First-principles data

| compound | symmetry | case | theory | remark | result | experiment |
|---|---|---|---|---|---|---|
| monoclinic GeNb<sub>2</sub>O<sub>6</sub> | C2/c | - | G0W0 from r2SCAN, before the exciton | - | calculated fundamental gap from G0W0 without electron–hole interaction 3.24 eV | - |
| pyrochlore lutetium titanate | - | - | HSE | - | volume 11.3 A^3/atom | - |
| TaMoRe2 | Fm-3m | - | r²SCAN | - | net magnetic moment μ 0.00 Bohr magnetons per atom | - |
| Zn2Te7O16 | C2 | (001) surface | r²SCAN | perhaps lowered by a distortion | surface energy γ 0.28 J m-2 | - |
| monoclinic Ag<sub>2</sub>HgSiTe<sub>2</sub>Se<sub>2</sub> | C2 | - | r2SCAN+rVV10 | - | formation energy from the elements -0.19 eV per atom | - |
| orthorhombic Cs<sub>2</sub>H | Pbcn | - | r2SCAN+rVV10 | - | mass per unit volume 3.12 g/cm^3; cohesive energy E<sub>c</sub> 1.40 eV per atom; density of states at the Fermi energy 0.398 per eV per atom | - |
| Sc6Sb2SeBr6 | P-31m | - | r²SCAN | - | volume 26.9 A^3/atom | - |
| monoclinic LiLuTaN<sub>3</sub> | C2 | - | HSE | - | formation energy from the elements -1.35 eV per atom | - |
| rhombohedral CuBeSi<sub>3</sub> | R3m | - | Meep, on r2SCAN | - | wire-grid polarisation extinction ratio for 365 nm light 45.2 dB; WGP transmittance at 365 nm 58 % | - |
| orthorhombic Ba<sub>2</sub>Re<sub>2</sub>O<sub>9</sub> | P2<sub>1</sub>2<sub>1</sub>2<sub>1</sub> | - | GGA-PBEsol | - | formation energy from the elements -2.24 eV per atom | - |
| trigonal SrOs<sub>2</sub>O<sub>6</sub> | P-31m | - | r²SCAN | - | net magnetic moment μ 0.00 Bohr magnetons per atom | - |
| (010)-oriented orthorhombic Hf<sub>3</sub>BN<sub>2</sub> surface | Immm | - | r²SCAN | - | surface energy γ 1.67 J m-2 | - |
| AlBO3 | C2/c | - | r²SCAN | - | static relative permittivity 5.6 | - |
| monoclinic Nb<sub>19</sub>Ge<sub>5</sub> | P2/m | - | r²SCAN | - | net magnetic moment μ 0.00 Bohr magnetons per atom | - |
| hexagonal lithium hydride | P6<sub>3</sub>/mmc | - | r²SCAN | without LO-TO splitting | top zone-centre optical mode 1016 cm^-1 | LiH (Fm-3m): highest zone-centre phonon = 590.4 cm⁻¹ (zone-centre TO phonon) |
| tetragonal ordered Ge<sub>0.25</sub>Si<sub>0.75</sub> | I-42d | - | r²SCAN | - | G 66 GPa; Young's modulus (Y) 160 GPa | - |
| rhombohedral ordered Zr<sub>0.75</sub>Ti<sub>0.25</sub>N | R-3m | - | r2SCAN, from the optical spectrum | - | free-carrier plasma frequency ω<sub>p</sub> 7.05 eV | - |
| trigonal Ge<sub>2</sub>Sb<sub>2</sub>TeSe<sub>4</sub> | P-3m1 | - | HSE06+D3 | - | volume 24.4 A^3/atom | - |
| trigonal Re<sub>4</sub>Pt<sub>3</sub> | P-3m1 | - | r²SCAN | - | phonon contribution to the resistivity at T = 300 K along the best-conducting axis 24.56 μΩ·cm; maximum-to-minimum directional resistivity ratio 2.24; Ziman resistivity ρ<sub>e</sub>-ph at T = 77 K (r²SCAN) 5.57 μΩ·cm; phonon-limited (1/ρ)(dρ/dT) at T = 300 K from r2SCAN 0.350 % per K; Drude relaxation time at 300 K (r2SCAN) 4.6 fs; plasma energy ħω_p (r2SCAN) 5.91 eV | - |
| AgBiO2 | P21/m | - | MPB, on r2SCAN with the gap of HSE06 | - | minimum pitch between two waveguides at 633 nm 712 nm | - |
| MgHg3As16 | P1 | temperature: 300 | Boltzmann equation in r2SCAN | - | average κ<sub>L</sub> at 300 K (BTE, r2SCAN) 0.59 W/m-K; 300 K lattice thermal conductivity (LTC) in the lowest-κ direction from r2SCAN Boltzmann transport calculations 0.48 W/m-K; highest-to-lowest directional ratio of lattice thermal conductivity κ<sub>l</sub> at 300 K obtained by solving the BTE with r2SCAN force constants 1.48; r2SCAN Boltzmann-equation mean phonon linewidth relative to frequency at 300 K 2.26 %; fraction of the phonon thermal conductivity carried by interband tunneling at 300 K (r2SCAN BTE) 16.62 % | - |
| rhombohedral BaLaSbTe | R3m | - | HSE | - | net magnetic moment μ 0.00 Bohr magnetons per atom | - |
| orthorhombic ordered Rb<sub>0.75</sub>Li<sub>0.25</sub>Br | Pmmn | - | r2SCAN+rVV10 | - | calculated energy band gap 4.51 eV | - |
| tetragonal LiBe<sub>2</sub>InTe<sub>4</sub> | I-42m | wavelength: 470, thickness: 400, diameter: 20, bias: 0.8, gap: HSE06, bands: semilocal | AMSET (on r2SCAN's bands) | - | μ<sub>n</sub> (photodiode) 104.8 cm² V⁻¹ s⁻¹; photodiode hole mobility μ<sub>h</sub> 113.1 cm² V⁻¹ s⁻¹ | - |